formula	symmetry	case	measured	theory	result
NaCl-type TlBr	-	-	TlBr (CsCl type, Pm-3m): density 7.453 g/cm³ (powder, 301 K, X-ray diffraction); TlBr (Fm-3m): a = 6.56 Å (film)	r2SCAN	unit cell dimension a 6.684 Å; density 6.325 g cm⁻³; mean NN distance 3.342 Å
monoclinic SrRu2S4O2	C2	(001) plane strained biaxially by +1%	-	AM05	electronic DOS in a window of about ±0.2 eV centered on the Fermi energy 0.488 states/eV per atom
trigonal Ga2AlN2P	P3m1	+2% equibiaxial strain in (11-20), other strain components zero	-	HSEsol	electronic DOS in a window of about ±0.2 eV centered on the Fermi energy 0.047 states/eV per atom
tetragonal Y3Ru2Ni	P4/mmm	-	-	HSE06	calculated VBM–CBM gap 0.00 eV